First-principles data

## rhombohedral MnCoPt₄Al₂ (R3̄m)
PBEsol results
volume per atom: 13.9 A^3/atom

## monoclinic SnHfSiO₆ (P2)
PBEsol results
calculated bandgap: 3.48 eV

## trigonal CdAl₂SiO₆ (P3̄m1)
MACE-MPA-0+D3(BJ) (machine-learned potential) results
G_Hill: 51.96 GPa
VRH-averaged elastic modulus E: 135.5 GPa
C11: 262.8 GPa
C12: 141.1 GPa
C13: 59.12 GPa
C33: 118.1 GPa

## monoclinic ordered Hf₀.₂₅Zr₀.₅Ti₀.₂₅O₂ (Pm), uniaxial strain ε = -0.5% along [001]
PBEsol results
longest O–X distance (X = first-shell neighbor): 2.161 angstrom
average strain perpendicular to the loading direction: 0.213 %

## Ta2AsP (Imm2), +1% biaxial strain in the (001) plane, other dimensions held
PBE results
nearest-neighbor distance averaged over all atoms: 2.577 angstrom
shortest P–neighbor distance in the first coordination shell: 2.544 angstrom
longest P–X distance (X = first-shell neighbor): 2.588 angstrom

## SrHfO3 (Pm-3m), on the lattice of SrTiO3
PET-MAD-S 1.6 (machine-learned potential) results
longitudinal sound velocity vl (polycrystalline): 7.842 km/s
vt (polycrystal): 4.200 km/s
θD^el: 611.4 K
experiment: unstrained SrHfO3 (orthorhombic perovskite, Pnma): longitudinal speed of sound = 6118 m/s, or 6.118 km/s (ceramic, 298 K, 91% dense, ultrasonic pulse-echo), transverse speed of sound = 3531 m/s (ceramic, 298 K, 91% dense, ultrasonic pulse-echo), Debye temperature = 490 K (ceramic, from elastic constants, 91% dense, ultrasonic pulse-echo)

## tetragonal LiLaAg₂ (P4/mmm)
PBE results
C13: 33.32 GPa
C33: 47.00 GPa
C44: 21.95 GPa
Poisson's ratio (Hill): 0.329
longitudinal sound velocity vl (polycrystalline): 3.089 km/s
vt (polycrystal): 1.560 km/s

## monoclinic Ba₂TeO₅ (C2/c)
SevenNet-0 (machine-learned potential) results
lowest optical phonon frequency at Γ (imaginary shown as negative): 35.62 cm-1

## trigonal ordered ZnS₀.₅Se₀.₅ (P3m1), (0001) plane strained biaxially by +1.5%
HSE06@PBE results
calculated minimum direct band gap: 2.361 eV

## trigonal ordered WSe₁.₅Te₀.₅ (P3̄m1)
HSE06@PBE results
calculated bandgap: 1.09 eV

## AlGa4PAs4 (Cm)
GFN1-xTB (tight binding) results
lowest optical phonon frequency at Γ (imaginary shown as negative): 56.31 cm-1

## cubic PbTiO3 (Pm-3m)
LAK results
volume per atom: 12.5 A^3/atom
experiment: PbTiO3 (P4mm): volume = 12.67 Å³/atom (158 K, diffraction)

## Ni6CuAl (P4/mmm), +1.8% shear strain between [001] and [110]
PBEsol results
nearest-neighbor distance averaged over all atoms: 2.457 angstrom
shortest Cu–neighbor distance in the first coordination shell: 2.452 angstrom
longest Cu–X distance (X = first-shell neighbor): 2.484 angstrom

## monoclinic AgMnSi₃O₈ (Pc)
PBE+U results
ΔHf: -2.60 eV per atom

## cubic lanthanum cobalt oxide (Pm3̄m), at 3 GPa
PBEsol results
net magnetic moment μ: 0.27 μ_B/atom
experiment: LaCoO3 (phase not stated): saturation moment per atom = 0.14 μB (epitaxial film under tensile strain)

## cubic manganese(II) selenide (F4̄3m), ↑↓↑↓ spin stacking of (111) planes
AM05 results
net magnetic moment μ: 0.00 μ_B/atom

## β-tin Si (I41/amd)
PBEsol results
remark: without LO-TO splitting
ω_max(Γ): 341 cm-1
experiment: Si (diamond cubic, Fd-3m): highest zone-centre phonon = 520.4 cm⁻¹ (Raman spectroscopy)

## w-boron nitride
GW (G0W0 from PBEsol) results
calculated bandgap: 6.72 eV
experiment: BN (hexagonal, P63/mmc): band gap = 6.4 eV (approximate)

## monoclinic sodium ferrite (C2/m), (100) plane strained biaxially by +1.6%
SevenNet-l3i5 (machine-learned potential) results
volume per atom: 11.2 A^3/atom
experiment: unstrained NaFeO2 (Pna21): volume = 13.60 Å³/atom (diffraction)

## tetragonal MnRu₃ (P4/mmm)
PET-OMat-S (machine-learned potential) results
volume per atom: 13.2 A^3/atom

## orthorhombic tantalum(V) oxide (Pmm2), uniaxial strain ε = -1% along [100]
MACE-MPA-0 (machine-learned potential) results
volume per atom: 12.7 A^3/atom
experiment: unstrained Ta2O5 (Pmmm): volume = 12.73 Å³/atom (diffraction)

## orthorhombic ordered Tl₃Si₀.₅Ge₀.₅F₇ (Cmmm), at 3 GPa
revPBE results
hole conductivity effective mass (directional harmonic mean): 1.129 m_e

## Hf2ZrTiO8 (P-4m2)
PBEsol results
volume per atom: 10.6 A^3/atom

## monoclinic barium selenite (P2₁/m)
PET-OMat-S (machine-learned potential) results
volume per atom: 18.5 A^3/atom

## tetragonal ordered BaZr₀.₅Ti₀.₅O₃ (P4/mmm)
PBEsol results
volume per atom: 13.6 A^3/atom

## BSb, sheet, +1.2% biaxial strain in its plane
PBE results
VBM depth below vacuum: 4.57 eV

## Pb3C2Ge (P3m1)
LAK results
calculated bandgap: 0.00 eV

## tetragonal Ba₃ZrHf₂O₉ (P4/mmm), uniaxial strain ε = +1.5% along [001]
LDA results
calculated minimum direct band gap: 3.472 eV

## tetragonal BaPdF₄ (I4/mcm)
r2SCAN0 results
calculated bandgap: 4.70 eV

## hexagonal In₂Bi (P6/mmm)
PET-OMat-S (machine-learned potential) results
ΔHf: 0.05 eV per atom

## tetragonal LuBa₂Cu₃O₆ (P4/mmm)
PBEsol results
average DOS within approximately ±0.4 eV of the Fermi level: 0.380 states/eV per atom

## monoclinic Ge₃Sn₈C₃ (Cm)
PBE+D3(BJ) results
ΔHf: 0.69 eV per atom